Within DFT (PBE), face-centered cubic Co is found to have a DOS near EF (about ±0.4 eV) of 1.142 states/eV per atom, a spin polarization near the Fermi level of -69.08 %, a maximum local spin moment of 1.630 μ_B, a Drude ħω_p (rms average over x, y and z) of 7.405 eV and a ⟨ρλ⟩ (orientational average) of 4.573 10⁻¹⁶ Ω m². In the lab, Co (P63/mmc) shows a plasma energy of 3.97 eV (Drude fit by eye to infrared optical constants) and a product of resistivity and mean free path of 12.2 10⁻¹⁶ Ω m² (film, by Fuchs' model, Fuchs-Sondheimer fit of resistivity against thickness). In the lab, Co (cubic close-packed (fcc), nanocrystalline, Fm-3m) shows an ordered moment of 1.8 μB (film, 21.6 nm, for Co, 300 K, SQUID magnetometry).

A P-on-C substitution (next to 1 Nb and 5 Ta) in orthorhombic ordered Ta0.75Nb0.25C in Cmmm (sublattice concentration 1/16) was studied in rSCAN, where its DOS near EF (about ±0.4 eV) equals 0.311 states/eV per atom.

Within DFT (PBEsol), cubic IrSi2 in Fm-3m is found to have a DOS near EF (about ±0.4 eV) of 0.382 states/eV per atom.

An In-on-Ge substitution (next to 1 Co, 6 Ge and 3 Ru) in trigonal RuCoNiGe6 in P3m1 (sublattice concentration 1/24) was studied in r2SCAN meta-GGA, where its DOS near EF (about ±0.4 eV) equals 0.373 states/eV per atom.